DFT results

Within HSE12, TaMo2SiC4 [P3m1] is found to have an average DOS within approximately ±0.2 eV of the Fermi level of 0.092 states/eV per atom. Within r2SCAN, AgZnSbO4 [I-4] is found to have a V/N of 16.7 A^3/atom. Within HSE06, BaSrTe2 [P4/mmm] (-2% [001] uniaxial strain) is found to have a computed smallest valence-to-conduction band gap at the same k-point of 2.333 eV. Sc3Rh2 [P-3m1] was studied in PBEsol, where its elastic constant C33 equals 138.8 GPa, its elastic constant C44 equals 49.38 GPa, its direction-averaged Drude plasma frequency equals 3.834 eV, its bare in-plane plasma frequency ω_p,ab equals 3.438 eV, its c-axis Drude plasma frequency equals 4.522 eV and its ρ_0λ averaged over transport directions equals 13.91 10⁻¹⁶ Ω m². Within MACE-MPA-0 (machine-learned potential), Zn2SSe [I-42d] (+0.5% (110) biaxial strain) is found to have a lowest optical-branch frequency at the BZ center (negative for an imaginary mode) of 74.99 cm^-1. Ba2CdB2O6 [C2/m] (+1% [010] uniaxial strain) was studied in GW (G0W0 from HSE06), where its computed smallest valence-to-conduction band gap at the same k-point equals 5.896 eV. K3VSe4 [I-43m] was studied in r2SCAN, where its harmonic average of the effective mass of holes over crystal directions equals 0.965 m_e. MoSi2-type Ti2Zn was studied in r2SCAN, where its mass per unit volume equals 5.545 g/cc, its mean nearest-neighbour (NN) spacing equals 2.749 Å and its average bond length from Zn to its 8 closest atoms equals 2.749 Å. Within PBEsol, Fr2CuAgTiS4 [C222] is found to have an electron effective mass of 0.79 m_e. Ni8LiCu3 [P-3m1] was studied in PET-OMat-S (machine-learned potential), where its V/N equals 11.0 A^3/atom. Within LDA, BiAsTe2S [P2/m] is found to have a computed smallest valence-to-conduction band gap at the same k-point of 0.153 eV. Within PBEsol, W4TiC5 [P-6m2] is found to have a ΔE_f of -0.24 eV/atom. zincblende CdS (+0.5% (110) biaxial strain) was studied in PBEsol, where its elastic strain energy equals 0.243 meV per atom and its average in-plane stress (σ_xx + σ_yy)/2 (tensile > 0) equals 0.454 GPa. MgCuIn [F-43m] was studied in PET-OMAD-S (machine-learned potential), where its ΔE_f equals -0.05 eV/atom. Within HSE06, NbPt3 [P4/mmm] is found to have a θ_D^el of 305.1 K. Within PET-OMat-S (machine-learned potential), WC-type NbN [P-6m2] is found to have a lowest optical-branch frequency at the BZ center (negative for an imaginary mode) of 519.2 cm^-1. MoPt2-type VPt2 was studied in PET-MAD-S 1.6 (machine-learned potential), where its V/N equals 14.4 A^3/atom. As measured, VPt2 (Immm) has a volume of 14.39 Å³/atom (diffraction). SrAu [R-3m] was studied in PBEsol, where its elastic constant C13 equals 10.49 GPa, its elastic constant C33 equals 20.58 GPa, its elastic constant C44 equals 6.80 GPa, its ν (Hill average) equals 0.339, its speed of sound (longitudinal, polycrystalline) equals 2.374 km/s and its polycrystalline shear wave velocity equals 1.173 km/s. BeHgCdSe3 [Imm2] was studied in HSE06, where its V/N equals 24.6 A^3/atom. Within HISS, CoNiGeSi [Pmc2_1] (lattice fixed to that of PdNiGeSi) is found to have an average DOS within approximately ±0.2 eV of the Fermi level of 0.228 states/eV per atom. Within HSE06, Ba2LaBiO6 [C2/m] (-1.5% uniaxial strain along [010]) (remark: without LO-TO splitting) is found to have a highest-frequency Γ mode without LO–TO splitting of 672 cm^-1. TaNi6Cd [P4/mmm] (on the lattice of TaNi6In) was studied in r2SCAN, where its mean nearest-neighbour (NN) spacing equals 2.552 Å and its ⟨d_NN⟩ (Cd site, 12-fold coordination) equals 2.621 Å. Ba2SH2 [P-3m1] was studied in PBEsol (remark: without LO-TO splitting), where its highest-frequency Γ mode without LO–TO splitting equals 745 cm^-1. Within PBEsol, MgPbTi2O6 [Pmm2] is found to have a V/N of 12.7 A^3/atom. Within SOGGA, SrCaCdAsP [Cmc2_1] is found to have a V/N of 24.7 A^3/atom. Within HISS, MoSe3 [P2_1/c] is found to have a V/N of 22.1 A^3/atom. Within HSE06, Ba2TiOS3 [Immm] is found to have an electron effective mass of 0.89 m_e. Within r2SCAN, In2GaN2As [P3m1] is found to have a ΔE_f of -0.15 eV/atom. Within r2SCAN+rVV10, NiIr2 [P-3m1] is found to have an average DOS within approximately ±0.2 eV of the Fermi level of 1.083 states/eV per atom, an average Fermi velocity of 4.480 10⁵ m/s, a spin polarization near the Fermi level of -23.20 % and a maximum local spin moment of 0.529 μ_B. WMoRhAg [Pmmm] was studied in MACE-MPA-0 (machine-learned potential) (remark: without LO-TO splitting), where its highest-frequency Γ mode without LO–TO splitting equals 209 cm^-1. BaMn2BiAs [I4mm] was studied in r2SCAN (remark: not the ground state; doubtful: it relaxed to a cell whose proportions differ from the given one's by over 8%), where its elastic constant C13 equals 30.19 GPa, its elastic constant C33 equals 49.99 GPa, its elastic constant C44 equals 18.62 GPa, its maximum local spin moment equals 4.318 μ_B, its ν (Hill average) equals 0.286 and its speed of sound (longitudinal, polycrystalline) equals 3.152 km/s. Hf5Pt3 [P-4m2] was studied in LAK, where its average DOS within approximately ±0.2 eV of the Fermi level equals 0.644 states/eV per atom.